Calculated properties

* YH$_2$F (P4/mmm, No. 123): PET-MAD-S 1.6 (machine-learned potential) bulk modulus 50 GPa
* face-centered cubic nickel: GGA-PBEsol density 9.393 g/cm³, mean distance to the nearest neighbour 2.448 Å, lattice constant a 3.462 Å, mean distance from the Ni site to its 12 nearest neighbours 2.448 Å; vs experiment: density 8.902 g/cm³ (99.95% pure), a = 3.52 Å (fcc, 298 K)
* VOCl (vanadium(III) oxychloride), nanosheet, -1% biaxial strain in its plane: r2SCAN+rVV10 electron affinity 5.55 eV
* wurtzite zinc sulphide, +2% biaxial strain in the (0001) plane: PET-MAD-S 1.6 (machine-learned potential) energy relative to the unstrained cell 7.167 meV/atom, mean in-plane stress, positive in tension 2.864 GPa
* CaMgZn$_4$As$_4$ (P2/m, No. 10), -1.2% biaxial strain in the (001) plane: HSE calculated smallest direct gap 1.105 eV
* NiSi (Pmmn): GGA-PBE volume 11.7 Å³/atom; vs experiment: NiSi (Pnma): volume 12.15 Å³/atom (diffraction)
* Li$_5$CdAg$_6$Sn$_4$ (Fmm2, No. 42), -3% uniaxial strain along [001], other dimensions held: PW91 calculated band gap 0.00 eV
* SnO, sheet: GGA-PBEsol ionization energy 5.51 eV
* SrMg2 (Fd-3m): GGA-PBE formation energy -0.10 eV/atom; vs experiment: SrMg2 (P63/mmc): formation enthalpy -21.4 kJ/mol
* ordered InP$_{0.8}$As$_{0.2}$ (R3m, No. 160): PET-MAD-S 1.6 (machine-learned potential) volume 26.2 Å³/atom
* CuBiPCl (P3m1, No. 156): PET-MAD-S 1.6+D3(BJ) (machine-learned potential) formation energy -0.30 eV/atom
* WRe7 (Pmmm), +1.5% uniaxial strain along [100]: EAM (force field) energy relative to the unstrained cell 4.068 meV/atom, uniaxial stress, positive in tension 5.760 GPa
* SrCu$_2$O$_3$ (Cmmm, No. 65), at 1.5 GPa: LDA volume 12.4 Å³/atom
* HfZr2S3Se3 (P3m1), -3% uniaxial strain along [11-20]: r2SCAN+D3(BJ) lattice constant a 3.701 Å, lattice constant c 18.14 Å, density 5.458 g/cm³, mean distance to the nearest neighbour 2.578 Å, shortest distance from Zr to its first shell of neighbours 2.542 Å, longest distance from Zr to its first shell of neighbours 2.701 Å
* NbOCl$_3$ (niobium oxytrichloride) (P$\bar{4}$2$_1$m, No. 113), +3.6% uniaxial strain along [100], other dimensions held: r2SCAN+D3(BJ) mean distance to the nearest neighbour 2.136 Å, shortest distance from Nb to its first shell of neighbours 1.783 Å, longest distance from Nb to its first shell of neighbours 1.783 Å
* ordered Sn$_{0.25}$Si$_{0.75}$O$_2$ (R3m, No. 160): GGA-PBEsol lowest optical phonon at the zone centre (negative if imaginary) -195.1 cm⁻¹